Simulation summary

According to LDA, trigonal ordered Sc0.5Al0.5N (space group P-3m1) (+1.5% isotropic strain within the (0001) plane) has a calculated E_gap of 0.20 eV.
According to PBE, monoclinic Cd6 S7 Zn1 (space group Cm) has a harmonic average of the effective mass of holes over crystal directions of 0.312 m_e.
At the PBEsol level, tetragonal Bi1 Cr4 Li1 O8 (space group I-4m2) (uniaxial strain ∥ [100]: +3.6%, transverse dimensions constant) shows a calculated lowest direct bandgap of 1.051 eV.
According to LDA, tetragonal Hf1 O6 Sn1 Sr2 (space group I4/m) (uniaxial strain ∥ [110]: +2%, transverse dimensions constant) has a ⟨dNN⟩ of 2.153 angstrom and a shortest O–neighbor distance in the first coordination shell of 2.036 angstrom.
At the PBE+U level, CoIn2F8 (space group P21/c) shows a maximum spin magnetic moment on a single atom of 2.800 μB.
In experiments on unstrained TiCo2 (Fd-3m), the volume is 12.55 Å³/atom (diffraction). According to PBEsol, cubic Laves phase TiCo2 (uniaxial strain ε = -1.5% along [001]) has an atomic volume of 11.7 A^3/atom.
At the PBE level, orthorhombic B2 Co1 Pt1 (space group Pmn21) shows a DOS within ~0.2 eV of EF of 0.409 states/eV per atom.
At the LDA level, rhombohedral ordered Si0.5Ge0.5 (space group R-3m) shows a volumetric mass density of 4.030 g cm⁻³, a ⟨dNN⟩ of 2.354 angstrom, a unit-cell parameter a of 3.888 angstrom, a cell length c of 19.02 angstrom and a mean distance d_avg of the 4 nearest atoms from the Ge site of 2.393 angstrom.
At the CHGNet 0.3.0 (machine-learned potential) level, rhombohedral ordered In0.75Al0.25N (space group R3m) shows a c44 of 11.26 GPa, a Voigt-Reuss-Hill Poisson ratio ν_VRH of 0.411, a calculated Vickers hardness (empirical relation) of 3.391 GPa, a polycrystalline longitudinal sound velocity of 4.948 km s⁻¹, a transverse sound velocity vt of the polycrystalline aggregate of 1.926 km s⁻¹ and a θD^el of 265.6 K.
At the PBE level, orthorhombic ordered W0.25Mo0.75Te2 (space group Imm2) (uniaxial strain ε = -0.75% along [001]) shows a calculated E_gap of 0.78 eV.
At the PBE+U level, EuMn2Fe2Ge2 (space group Pmn21) shows a formation enthalpy of -0.13 eV/atom.
At the PET-OMat-S (machine-learned potential) level, cubic ordered K2Se0.25S0.75 (space group Pm-3m) shows a formation enthalpy of -1.08 eV/atom.
At the PBE0@PBE level, cubic BaSO4 (barium sulfate) (space group F-43m) shows a calculated lowest direct bandgap of 7.033 eV.
According to PBEsol, CuNi (space group P-6m2) has a ρ0λ along c of 10.55 10⁻¹⁶ Ω m².
According to PBEsol, trigonal ordered Cd0.25Zn0.75O (space group P3m1) has a volumetric mass density of 6.051 g cm⁻³, a ⟨dNN⟩ of 1.985 angstrom, a unit-cell parameter a of 3.293 angstrom, a cell length c of 10.89 angstrom and a mean distance d_avg of the 4 nearest atoms from the Cd site of 2.159 angstrom.
At the PBEsol level, orthorhombic In3 P1 Sb2 (space group Imm2) (uniaxial strain ε = -0.75% along [100]) shows a unit-cell parameter a of 4.425 angstrom, a unit-cell parameter b of 13.38 angstrom, a cell length c of 6.316 angstrom, a volumetric mass density of 5.496 g cm⁻³, a ⟨dNN⟩ of 2.640 angstrom and a shortest Sb–neighbor distance in the first coordination shell of 2.793 angstrom.
At the PBE level, orthorhombic K1 La1 O6 Zr2 (space group Pmm2) (remark: doubtful) shows a harmonic average of the effective mass of holes over crystal directions of 2.061 m_e.
At the PBEsol level, orthorhombic Ni3 Pd1 (space group Cmmm) (remark: without LO-TO splitting) shows a highest Γ-point phonon frequency of 300 cm⁻¹.
At the PBEsol level, tetragonal Al2 Au1 (space group I4/mcm) (+0.75% isotropic strain within the (110) plane) shows a perpendicular strain ε⊥ along the (110) normal of -0.909 %.
At the SevenNet-l3i5 (machine-learned potential) level, orthorhombic In1 Li3 S2 (space group Cmme) (remark: without LO-TO splitting) shows a highest Γ-point phonon frequency of 522 cm⁻¹.
At the PBE+D3 level, rhombohedral ordered AlP0.2Sb0.8 (space group R3m) shows a calculated E_gap of 0.26 eV.
At the PBE level, orthorhombic Co2 Ni1 Rh1 (space group Pmm2) (uniaxial strain ε = -2.4% along [010]) shows a DOS within ~0.2 eV of EF of 1.011 states/eV per atom, a DOS spin polarization near EF of -38.26 %, a maximum spin magnetic moment on a single atom of 1.816 μB, a strain energy per atom of 7.159 meV/atom and an applied uniaxial stress (σ > 0 for tension) of -7.835 GPa.
At the GFN1-xTB (tight binding) level, tetragonal ordered Ge0.25Si0.75 (space group P-4m2) (+2% isotropic strain within the (100) plane) shows an atomic volume of 23.2 A^3/atom.
According to PBE, tetragonal C1 Ga3 Ni9 (space group P4/mmm) has a DOS within ~0.4 eV of EF of 0.688 states/eV per atom.
According to r2SCAN, rhombohedral ordered Y3Sc0.5Ga0.5N4 (space group R-3m) has a calculated lowest direct bandgap of 1.255 eV.
According to PBE+D3(BJ), monoclinic Mo1 S4 Ta1 (space group Cm) (-0.75% isotropic strain within the (100) plane) has a unit-cell parameter a of 11.93 angstrom, a unit-cell parameter b of 3.210 angstrom, a cell length c of 5.569 angstrom, a volumetric mass density of 6.387 g cm⁻³, a ⟨dNN⟩ of 2.416 angstrom and a shortest Mo–neighbor distance in the first coordination shell of 2.410 angstrom.
According to PBE, WCrP2I2 (space group P-6m2) (on the lattice of WMoP2I2) (remark: doubtful) has a DOS within ~0.2 eV of EF of 0.729 states/eV per atom.
According to BLYP, hexagonal Ga3 Hf3 Ti2 (space group P63/mcm) (+1.6% isotropic strain within the (0001) plane) has a maximum spin magnetic moment on a single atom of 0.000 μB.
Experiment gives unstrained SrZrO3 (Pnma) a volume of 13.79 Å³/atom (diffraction). At the PBEsol level, cubic SZO (+1% isotropic strain within the (111) plane) shows an atomic volume of 14.3 A^3/atom.
According to PBE, cubic rubidium hexaiodostannate (remark: doubtful: the gap is so narrow that the bands may be crossed or inverted) has a calculated E_gap of 0.14 eV.
At the PBEsol level, cubic boron arsenide (space group F-43m) shows a mean high-frequency relative permittivity of 9.873.
At the PBE level, monoclinic Hf1 O4 W1 (space group Pc) (-0.75% isotropic strain within the (100) plane) shows an atomic volume of 11.6 A^3/atom.